How well do first-principles methods describe rock-salt SrTe (Fm-3m)?

Cohesive energy
- calculated, AFQMC on cohesion (with the RPA's size correction): 4.04 eV/atom
- calculated, the RPA on formation and cohesion (on r²SCAN's orbitals): 3.9 eV/atom
- calculated, r²SCAN+rVV10: 4.26 eV/atom
- calculated, DFT-PBE: 3.76 eV/atom
- calculated, DFT-r2SCAN: 4.07 eV/atom
- calculated, diffusion Monte Carlo on cohesion (with LDA's fixed nodes): 4.083 eV/atom
- measured: 165 kcal/mol, or 3.58 eV per atom
- measured: 660 kJ/mol, or 3.42 eV per atom (heats of formation)

Density
- calculated, r²SCANh: 4.74 g/cm³
- calculated, DFT-HSE06: 4.76 g/cm³
- calculated, DFT-r2SCAN: 4.74 g/cm³
- calculated, r²SCAN+rVV10: 4.83 g/cm³
- calculated, DFT-PBEsol: 4.941 g/cm³
- calculated, DFT-PBE: 4.704 g/cm³
- measured: 4.83 g/cm³ (rock-salt)

Bulk modulus
- calculated, DFT (LDA): 39.2 GPa
- calculated, SevenNet-l3i5+D3(BJ) (machine-learned potential): 37.48 GPa
- calculated, RPA, on the r²SCAN+rVV10 structure: 36.8 GPa
- calculated, PET-MAD-S 1.6+D3(BJ) (machine-learned potential): 36.57 GPa
- calculated, vdW-DF3-opt2: 35.8 GPa
- calculated, rVV10: 34.5 GPa
- calculated, r²SCAN0: 35.8 GPa
- calculated, PBE0: 34.4 GPa
- calculated, DFT-PBE: 32.4 GPa
- calculated, HSE06+D3: 39 GPa
- calculated, DFT-HSE06: 34.2 GPa
- calculated, LAK: 35.6 GPa
- calculated, DFT-r2SCAN: 35 GPa
- calculated, DFT-PBEsol: 35.74 GPa
- measured: 39.5 GPa (powder)
- measured: 40 GPa (powder, high-pressure X-ray diffraction)

Direct gap
- calculated, revPBE: 2.60 eV
- calculated, QSGW with the vertex, on the r²SCAN+rVV10 structure: 4.14 eV
- calculated, HSE06 with spin-orbit coupling, on the r²SCAN+rVV10 structure: 3.00 eV
- calculated, DFT (LDA): 2.25 eV
- calculated, rSCAN: 2.88 eV
- calculated, r²SCANh: 3.43 eV
- calculated, GW (G0W0 from LDA): 3.58 eV
- calculated, DFT-HSE06: 3.27 eV
- calculated, DFT-PBEsol: 2.32 eV
- calculated, GW (G0W0 from r²SCAN): 3.95 eV
- calculated, PBEsol-1/2, on the r²SCAN+rVV10 structure: 3.81 eV
- calculated, BEEF-vdW: 2.67 eV
- calculated, DFT-PBE: 2.49 eV
- calculated, PBE0: 3.96 eV
- measured: 3.6 eV (smallest direct gap, optical spectroscopy)

Lattice constant a
- calculated, DFT-HSE06: 6.696 Å
- calculated, DFT-PBEsol: 6.614 Å
- calculated, vdW-DF-cx: 6.628 Å
- calculated, SCAN: 6.671 Å
- calculated, DFT-r2SCAN: 6.707 Å
- calculated, optB88-vdW: 6.678 Å
- calculated, DFT-PBE: 6.723 Å
- calculated, PBE+D3: 6.617 Å
- calculated, LAK: 6.783 Å
- calculated, DFT (LDA): 6.528 Å
- calculated, PBE0: 6.698 Å
- calculated, r²SCAN+D3: 6.662 Å
- calculated, RPBE: 6.816 Å
- calculated, r²SCANh: 6.706 Å
- measured: 6.66 Å (cF8)
- measured: 6.659 Å (rock-salt (B1))
- measured: 6.65 Å (rock salt)

Melting point
- calculated, DFT-PBEsol: 2147 K
- measured: 1490 °C, or 1763 K (rock-salt)